Calculated properties

W8Sn5O22 (P63/m, #176), Zn replacing Sn | the study of a defect (r2SCAN, against HSE06's band edges) | defect formation energy E_f (EF at midgap, most favorable chemical potentials): 0.70 eV
Ni3Fe13 (Amm2, #38), (011) facet | r2SCAN meta-GGA | surface energy σ: 2.51 J m-2
6H-SiC (P63mc, #186), Ta replacing Si | the study of a defect in HSE06 (with r2SCAN's lattice and size correction) | donor level below the CBM (HSE06): 0.34 eV | HSE06 ionization energy of the deepest defect level, measured from the nearer band edge: 0.34 eV
Y2Pd5Zn5 (Pmmm), (013) surface | r2SCAN meta-GGA | surface energy σ: 1.31 J m-2
SrBa5O6 (C2/m, #12) | r2SCAN meta-GGA | D_calc: 5.85 g/cm^3 | energy above the convex hull of competing phases: 13 meV per atom | crystal binding energy relative to isolated atoms: 5.20 eV per atom
Rh7Y4Sb6 (Im-3m, #229) | r2SCAN meta-GGA | ΔEf: -0.96 eV per atom
Zn2CaP2 (P-3m1, #164) | r2SCAN meta-GGA | D_calc: 4.08 g/cm^3 | energy above the convex hull of competing phases: -105 meV per atom | crystal binding energy relative to isolated atoms: 3.21 eV per atom
RuIn7Mg8F40 (C2, #5), (10-1) facet | r2SCAN meta-GGA (remark: perhaps lowered by a distortion) | surface energy σ: 0.89 J m-2
AgZn2O4B (P21/c, #14) | HSE06 hybrid DFT | volume: 14.1 Å3/atom
PdNi4Hf (F-43m, #216), (110) facet, no spin | DFT (PBEsol) | surface energy σ: 2.60 J m-2
PbY2Te4 (C2/m) | r2SCAN+rVV10 | ΔEf: -1.32 eV per atom
CaSr4O5 (I4/m, #87) | the study of doping limits (r2SCAN+rVV10, against HSE06's band edges) | n-type pinning energy below the CBM: -0.17 eV | p-type pinning energy relative to the VBM: 0.14 eV
monoclinic FePO4 | r2SCAN+U | bulk modulus B0: 59 GPa [measured: FePO4 (P3121): bulk modulus = 24.2 GPa (high-pressure neutron powder diffraction)]
Mn2OsGe5 (P-4n2) | r2SCAN meta-GGA | D_calc: 9.13 g/cm^3 | energy above the convex hull of competing phases: 133 meV per atom | crystal binding energy relative to isolated atoms: 4.21 eV per atom | N(EF): 0.22 per eV per atom
Ga8SiO14 (Pmc21, #26) | r2SCAN meta-GGA | net magnetic moment μ: 0.00 μ_B/atom
CdO (Fm-3m), interstitial O | r2SCAN meta-GGA | binding energy of a single interstitial O atom: -1.55 eV | change in cell volume induced by one extra oxygen atom: 13.9 Å3 | Δμ_tot of the cell upon incorporation of a single O atom: 0.00 μ_B
Cd2PdSr (Cmcm, #63) | r2SCAN meta-GGA | modulus of rigidity (G): 20 GPa | Young modulus: 53 GPa
Ga2Si2O7 (C2/c, #15), ion: Cu, by: interstitial, directions: 1 | r2SCAN (on a learned potential's structures, which DFT didn't relax again where its forces were small, with any size correction from that potential's own relaxations) | copper interstitial migration energy along the most favorable pathway: 0.202 eV
Tl2PbBi (P4mm) | DFT (PBEsol) | modulus of rigidity (G): 11 GPa | Young modulus: 31 GPa
AgMg2InS4 (Pmn21) | a fit to the RPA's screening (on r2SCAN's bands) | inverse screening radius: 1.21 Å⁻¹
Fe3Al3Ge2 (P-1) | r2SCAN meta-GGA | net magnetic moment μ: 0.00 μ_B/atom
NdNaS2 (R-3m, #166) | r2SCAN+rVV10 | ΔEf: -2.10 eV per atom
rocksalt LuN | r2SCAN meta-GGA | D_calc: 11.81 g/cm^3 | crystal binding energy relative to isolated atoms: 6.63 eV per atom [measured: density = 11.6 g/cm³]
SrCu2GeSe4 (Ama2) | a search for surface states (r2SCAN) (remark: may differ on a face or cut of like energy) | theoretical combined extension of occupied and unoccupied surface states into the gap: 0.92 eV
GeAs2Te4 (R-3m, #166) | r2SCAN meta-GGA | ΔEf: 0.02 eV per atom
HfScNaO4 (Pmc21, #26) | HSE06 hybrid DFT | theoretical energy band gap: 5.83 eV
Cu8Ge (Cmcm, #63) | r2SCAN+rVV10 | net magnetic moment μ: 0.00 μ_B/atom
ZnSb2Te4 (R-3m, #166) | r2SCAN+D4 | volume: 30.3 Å3/atom
TaRb3Se4 (Pnma, #62) | HSE06 hybrid DFT | theoretical energy band gap: 3.17 eV
Hf6Sr24O35Te (P1, #1), gap: HSE06, wavelength: 589, thickness: 500 | r2SCAN with independent particles and HSE06's gap, where absorption reaches 1 per μm | threshold energy hν for an absorption coefficient of 1 per micron: 4.32 eV
Fe4TmB (P6/mmm, #191) | r2SCAN meta-GGA | ΔEf: -0.20 eV per atom
Pd3B (Pnma, #62) | r2SCAN meta-GGA | bulk modulus B0: 191 GPa